| Compound | Space group | System | Theory | Remark | Result | experiment |
|---|---|---|---|---|---|---|
| NOP | Cc | - | r2SCAN meta-GGA | - | formation enthalpy -1.3 eV atom⁻¹ | NOP (alloy, I-42d): formation enthalpy -371.7 kJ/mol, or -1.284 eV/atom (298 K, high-temperature solution calorimetry in sodium molybdate melt) |
| Rb2SrHgF6 | P21/c | - | DFT-LDA | - | V/N 18 Å³/atom | - |
| Si, doped with 10^19.5 cm⁻³ Ga and 10^20 cm⁻³ Sn, grown at 1200 °C | - | - | VASP (PBEsol with hybrid band edges) | - | common logarithm of the number of holes per cubic centimeter 19.50; common logarithm of the solubility per cubic centimeter 20.04; thermodynamic supersaturation -0.153 eV | - |
| Al2HgTe4 | I-4 | - | HSE06+D3 | - | net magnetization 0.0 μB/atom | - |
| CGe2ThV2 | P4/mmm | - | GGA-PBE | - | net magnetization 0.0 μB/atom | - |
| niobium-doped MoTe2 with a dopant concentration of 10^20.52 cm⁻³, grown at 800 °C and anion share 0.6 | - | - | Our DFT code (r2SCAN) | - | common logarithm of the number of holes per cubic centimeter 20.52; acceptor ionization energy 0.0649 eV; common logarithm of the solubility per cubic centimeter 21.07; thermodynamic supersaturation -0.256 eV | - |
| 4H-SiC, doped with 10^20.15 cm⁻³ Al and 10^19.5 cm⁻³ Sn, grown at 2175 °C with anion share 1 | - | - | VASP (PBEsol) | in holes, at the solubility limit | base-10 logarithm of the doping limit per cm³ 20.68 | - |
| Os (substrate)/Co2/Pt2 (cap) | - | - | GGA-PBEsol | - | energy cost of straining the magnet and cap 1.42 J m⁻² | - |
| HfN/HfO2/SiO2 (t_HfO2 = 2.6 nm, t_SiO2 = 0.5 nm, O plane with 2 C + 1 N, contact plane with 3 Ga, 2nd plane with 3 C + 1 vac.) | - | - | Our DFT code (PBE) | - | threshold voltage Vth 0.0999 V; log10 of the gate leakage current density -5.37 A/cm²; effective work function 4.31 eV; work of separation 5.92 J m⁻² | - |
| F2S2Zn3 | Cm | - | r2SCAN meta-GGA | - | net magnetization 0.0 μB/atom | - |
| Nb6S8Ti | P2/m | - | r2SCAN meta-GGA | - | net magnetization 0.0 μB/atom | - |
| O9P3TlZn | P-6c2 | - | DD-r2SCANH with spin-orbit coupling | - | minimum direct energy gap less the fundamental gap with the dielectric-dependent hybrid DD-r²SCANH 0.19 eV | - |
| CsLuO2 | P21/m | - | DD-RSH-CAM | - | computed band gap energy Eg from DD-RSH-CAM 4.63 eV | - |
| CeH2N2(20-1) | P21/m | - | r2SCAN+rVV10 | perhaps lowered by a distortion | γ_surf 0.6 J m⁻² | - |
| GeNV3(130) | Cmcm | - | PET-MAD | - | ETS for N2 dissociation (relaxed and evaluated with an ML potential) 0.08 eV; MLIP molecular adsorption energy of N2 (MLIP-relaxed structures) -0.74 eV; N2 dissociation final-state energy EFS (adjacent fragments, ML potential energies and geometries) -1.98 eV | - |
| CuSr | P63/mmc | - | r2SCAN meta-GGA | - | net magnetization 0.0 μB/atom | - |
| LAU-type SiO2 (245 K, 1 bar) | - | unary Kr adsorption | VASP (rev-vdW-DF2) | - | intracrystal diffusional barrier 6.03 RT; log₁₀ of Henry's constant KH in mmol/(g·bar) 1.72 | - |
| Ba2Ir | Cmcm | - | GGA-PBE | - | V/N 41 Å³/atom | - |
| Ag4Ba4Pd9 | R-3m | - | r2SCAN meta-GGA | - | V/N 22 Å³/atom | - |
| Ir2LaSi2 | I4/mmm | - | r2SCAN meta-GGA | - | net magnetization 0.0 μB/atom | - |
| Al2Ni3Si | P212121 | - | r2SCAN meta-GGA | - | formation enthalpy -0.6 eV atom⁻¹ | - |
| BaO5PdSm2(101) | P4/mbm | - | r2SCAN meta-GGA | 4f levels left out | ionization energy 4.1 eV | - |
| beta-PtO2 | Pnnm | (101) surface | r2SCAN meta-GGA | - | WF 6.4 eV | - |
| LaSiZr | I4/mmm | - | r2SCAN+rVV10 | - | theoretical density 5.66 g cm⁻³; energy above the convex hull of competing phases 78 meV atom⁻¹; cohesive energy (E_coh) 5.65 eV atom⁻¹; electronic density of states at the Fermi level N(EF) 0.72 per eV per atom | - |